DFT results

Task: estimate the HSE03+SOC result for C8H9ClN2O3 (space group No. 2) (remark: doubtful).
Answer: hole mass (harmonic mean over directions) 4.154 m_e

Q: What does HSE06+D3 give for CClN (space group I4mm) (at 1.5 GPa)?
A: The volume is 20.8 Å³/atom.
Experimentally, CClN (Pmmn) at ambient pressure has a volume of 21.63 Å³/atom (diffraction).

Q: What does PET-OMat-S (machine-learned potential) give for MgIn2GeN4 (space group No. 121)?
A: The lowest optical phonon at the zone centre (negative if imaginary) is 133.1 cm⁻¹.

Task: estimate the r2SCAN+rVV10 result for ScIrRuB2 (space group I-4m2).
Answer: volume 12.1 Å³/atom

Q: What does PET-OMat-S (machine-learned potential) give for Y3Ru2Al (space group No. 123)?
A: The energy of formation is -0.37 eV/atom.

Q: What does WC give for SrSi2-type BaSi2?
A: The lowest optical phonon at the zone centre (negative if imaginary) is 56.44 cm⁻¹.

Q: What does PBEsol give for FeCoPt2 (space group No. 47)?
A: The density of states within about 0.2 eV of the Fermi level is 1.025 states/eV per atom, the mean Fermi velocity is 3.056 10⁵ m/s, the spin polarisation near the Fermi level is -60.10 % and the largest spin moment on one atom is 2.918 μB.

Q: What does MS2 give for Li5PS (space group No. 123)?
A: The hole mass (harmonic mean over directions) is 0.469 m_e.